- NbAgCo<sub>3</sub>Ni (No. 160), -0.75% biaxial strain in the (0001) plane: r2SCAN lattice constant a 4.665 Å, lattice constant c 12.06 Å, density 9.562 g/cm³, mean distance to the nearest neighbour 2.472 Å, shortest distance from Ni to its first shell of neighbours 2.411 Å, longest distance from Ni to its first shell of neighbours 2.427 Å
- orthorhombic AgCNS, -2% biaxial strain in the (001) plane: r2SCAN lattice constant a 6.805 Å, lattice constant b 11.03 Å, lattice constant c 4.281 Å, density 3.430 g/cm³, mean distance to the nearest neighbour 1.544 Å, shortest distance from Ag to its first shell of neighbours 2.192 Å; vs expt.: AgCNS (Pnnm): a = 7.043, b = 11.219, c = 4.083 Å (diffraction, on the paper's own axes); unstrained AgCNS (C2/c): density = 4 g/cm³
- Zn4InGaO7 (P63/mmc), +2.4% biaxial strain in the (0001) plane: r2SCAN lattice constant a 3.358 Å, lattice constant c 32.15 Å, density 5.904 g/cm³, mean distance to the nearest neighbour 1.972 Å, shortest distance from Zn to its first shell of neighbours 1.954 Å, longest distance from Zn to its first shell of neighbours 2.020 Å; vs expt.: unstrained Zn4InGaO7 ((1,4)-type, P63/mmc): a = 3.284, c = 32.89 Å
- NaSnH (No. 11): r2SCAN lattice constant a 5.017 Å, lattice constant b 4.506 Å, lattice constant c 6.180 Å, density 3.649 g/cm³, mean distance to the nearest neighbour 2.036 Å, β of the conventional cell 111.6 °
- ZrIr2Zn (P4/mmm): r2SCAN lattice constant a 4.172 Å, lattice constant c 3.564 Å, density 14.49 g/cm³, mean distance to the nearest neighbour 2.743 Å
- LaYAgZn (F-43m): PBEsol lattice constant a 7.305 Å, density 6.833 g/cm³, mean distance to the nearest neighbour 3.163 Å
- Ag<sub>2</sub>HgSiS<sub>3</sub>Se (No. 8): HSE06 lattice constant a 8.014 Å, lattice constant b 7.917 Å, lattice constant c 7.098 Å, density 5.500 g/cm³, mean distance to the nearest neighbour 2.317 Å, β of the conventional cell 123.8 °
- AgCuSb (No. 216): r2SCAN lattice constant a 6.160 Å, density 8.332 g/cm³, mean distance to the nearest neighbour 2.667 Å, mean distance from Sb to its 4 nearest neighbours 2.667 Å
- zinc oxide, -0.8% biaxial strain in the (11-20) plane: r2SCAN lattice constant a 3.227 Å, lattice constant c 5.189 Å, density 5.723 g/cm³, mean distance to the nearest neighbour 1.970 Å, shortest distance from O to its first shell of neighbours 1.970 Å, longest distance from O to its first shell of neighbours 1.980 Å; vs expt.: unstrained ZnO (P63mc): a = 3.25, c = 5.204 Å (bulk), density = 5.61 g/cm³ (theoretical density)
- aluminum tetraoxycarbide (No. 36), +2.25% uniaxial strain along [001]: HSE06 lattice constant a 5.707 Å, lattice constant b 8.482 Å, lattice constant c 9.301 Å, density 2.714 g/cm³, mean distance to the nearest neighbour 1.802 Å, shortest distance from C to its first shell of neighbours 1.909 Å; vs expt.: Al4CO4 (Cmc21): a = 5.76, b = 8.537, c = 9.121 Å (diffraction, on the paper's own axes)
- dihafnium nitride (No. 58): PBEsol lattice constant a 5.164 Å, lattice constant b 5.439 Å, lattice constant c 3.212 Å, density 13.66 g/cm³, mean distance to the nearest neighbour 2.221 Å
- K<sub>2</sub>PbGeBr<sub>6</sub> (No. 146): HSE06 lattice constant a 7.845 Å, lattice constant c 21.15 Å, density 3.701 g/cm³, mean distance to the nearest neighbour 2.850 Å, shortest distance from Pb to its first shell of neighbours 2.847 Å, longest distance from Pb to its first shell of neighbours 3.317 Å
- FeIr<sub>7</sub> (No. 225), at 10 GPa: r2SCAN (remark: not the ground state) lattice constant a 7.595 Å, density 21.25 g/cm³, mean distance to the nearest neighbour 2.685 Å, shortest distance from Ir to its first shell of neighbours 2.685 Å, longest distance from Ir to its first shell of neighbours 2.685 Å, change in volume -2.683 %
- AuCu<sub>5</sub>Ga<sub>2</sub> (No. 139): r2SCAN lattice constant a 5.363 Å, lattice constant c 7.268 Å, density 10.39 g/cm³, mean distance to the nearest neighbour 2.626 Å
- RbNaOsO<sub>4</sub> (No. 82): HSE06 lattice constant a 6.247 Å, lattice constant c 7.812 Å, density 3.951 g/cm³, mean distance to the nearest neighbour 2.025 Å
- Sr<sub>2</sub>Sc<sub>2</sub>O<sub>5</sub> (No. 12), at 2.5 GPa: r2SCAN lattice constant a 11.45 Å, lattice constant b 4.045 Å, lattice constant c 6.483 Å, density 4.636 g/cm³, mean distance to the nearest neighbour 2.157 Å, shortest distance from Sr to its first shell of neighbours 2.440 Å
- ordered Cs<sub>0.5</sub>K<sub>0.5</sub>BeBr<sub>3</sub> (No. 8), +1.5% biaxial strain in the (100) plane: r2SCAN lattice constant a 14.03 Å, lattice constant b 7.533 Å, lattice constant c 6.260 Å, density 3.360 g/cm³, mean distance to the nearest neighbour 2.437 Å, shortest distance from Br to its first shell of neighbours 2.152 Å
- Ir<sub>4</sub>Ni (No. 87): r2SCAN lattice constant a 5.987 Å, lattice constant c 3.781 Å, density 20.28 g/cm³, mean distance to the nearest neighbour 2.661 Å, mean distance from Ir to its 12 nearest neighbours 2.677 Å
- tetragonal perovskite SrNbO<sub>3</sub> (No. 140): r2SCAN lattice constant a 5.683 Å, lattice constant c 8.109 Å, density 5.795 g/cm³, mean distance to the nearest neighbour 2.158 Å
- ordered Mg<sub>0.5</sub>Hg<sub>0.5</sub>S (No. 156), +2.25% uniaxial strain along [1-100]: HSE06 lattice constant a 4.173 Å, lattice constant c 13.20 Å, density 4.901 g/cm³, mean distance to the nearest neighbour 2.495 Å, shortest distance from S to its first shell of neighbours 2.453 Å, longest distance from S to its first shell of neighbours 2.573 Å
- Ti<sub>3</sub>TaC (No. 221): r2SCAN lattice constant a 4.216 Å, density 7.460 g/cm³, mean distance to the nearest neighbour 2.282 Å
- hafnia (No. 137): HSE06 lattice constant a 3.556 Å, lattice constant c 5.152 Å, density 10.73 g/cm³, mean distance to the nearest neighbour 2.053 Å, shortest distance from O to its first shell of neighbours 2.053 Å, longest distance from O to its first shell of neighbours 2.053 Å; vs expt.: HfO2 (phase not stated): density = 10.2 g/cm³
- MgNbPt<sub>2</sub> (No. 123): r2SCAN lattice constant a 2.878 Å, lattice constant c 7.635 Å, density 13.32 g/cm³, mean distance to the nearest neighbour 2.776 Å
- CaZrIr<sub>2</sub> (No. 123), -3% biaxial strain in the (001) plane: r2SCAN lattice constant a 3.143 Å, lattice constant c 7.370 Å, density 11.76 g/cm³, mean distance to the nearest neighbour 2.821 Å, shortest distance from Ca to its first shell of neighbours 3.035 Å, longest distance from Ca to its first shell of neighbours 3.685 Å
- TaV2Ru (F-43m): r2SCAN lattice constant a 6.128 Å, density 11.08 g/cm³, mean distance to the nearest neighbour 2.653 Å
- BSi<sub>2</sub>As (No. 122): r2SCAN lattice constant a 5.085 Å, lattice constant c 10.04 Å, density 3.630 g/cm³, mean distance to the nearest neighbour 2.117 Å
- HgBe<sub>4</sub>S<sub>5</sub> (No. 119): r2SCAN lattice constant a 3.532 Å, lattice constant c 26.19 Å, density 4.034 g/cm³, mean distance to the nearest neighbour 2.161 Å, shortest distance from Be to its first shell of neighbours 2.108 Å, longest distance from Be to its first shell of neighbours 2.136 Å
- GeSi4C4Sn (I-4), +0.75% uniaxial strain along [001]: r2SCAN lattice constant a 7.414 Å, lattice constant c 4.792 Å, density 4.435 g/cm³, mean distance to the nearest neighbour 1.983 Å, shortest distance from Si to its first shell of neighbours 1.917 Å, longest distance from Si to its first shell of neighbours 1.937 Å
- CdHgZn2Se4 (P3m1), at 2 GPa: HSE06 lattice constant a 4.127 Å, lattice constant c 13.70 Å, density 6.242 g/cm³, mean distance to the nearest neighbour 2.512 Å, shortest distance from Cd to its first shell of neighbours 2.592 Å, longest distance from Cd to its first shell of neighbours 2.612 Å
- Cu<sub>3</sub>SbS<sub>4</sub> (No. 215), -2.4% uniaxial strain along [111]: r2SCAN lattice constant a 5.357 Å, density 4.762 g/cm³, mean distance to the nearest neighbour 2.296 Å, shortest distance from Cu to its first shell of neighbours 2.275 Å, longest distance from Cu to its first shell of neighbours 2.286 Å, mean transverse strain 0.742 %; vs expt.: unstrained Cu3SbS4 (famatinite, I-42m): density = 4.687 g/cm³ (299 K, X-ray density)
- Cs2GeCl5Br (I4mm), +0.8% uniaxial strain along [110]: HSE06 lattice constant a 7.560 Å, lattice constant c 10.46 Å, density 3.311 g/cm³, mean distance to the nearest neighbour 2.645 Å, shortest distance from Br to its first shell of neighbours 2.485 Å, longest distance from Br to its first shell of neighbours 2.485 Å
- Ba2SrAu (P4/mmm): r2SCAN lattice constant a 4.092 Å, lattice constant c 10.86 Å, density 5.107 g/cm³, mean distance to the nearest neighbour 3.605 Å